Crystal  Symmetry  System  Method  Remark  top zone-centre optical mode [cm⁻¹]  measured
RbIrS2  P63/mmc  -  HSE06 hybrid DFT  without LO-TO splitting  351  -
HfV2N2  Immm  -  PET-OMAD-S (machine-learned potential)  without LO-TO splitting  665  -
LiVPtHg  F-43m  -  DFT (PBEsol)  without LO-TO splitting  388  -
Ba3C  Cmme  -  HSE06 hybrid DFT  without LO-TO splitting  368  -
Pb2RuTaO6  P4/mmm  -  DFT (PBEsol)  without LO-TO splitting  760  -
SiO2  P42/mnm  on the lattice of GeO2  DFT (PBEsol)  without LO-TO splitting  732  unstrained SiO2 (P3221): highest zone-centre phonon 1157 cm⁻¹ (1.5 K, infrared reflectivity fit)
C10H8BrNO2S  P-1  -  rVV10  without LO-TO splitting  3148  -
ZrNbCrC  P-6m2  -  PET-OMat-S (machine-learned potential)  without LO-TO splitting  571  -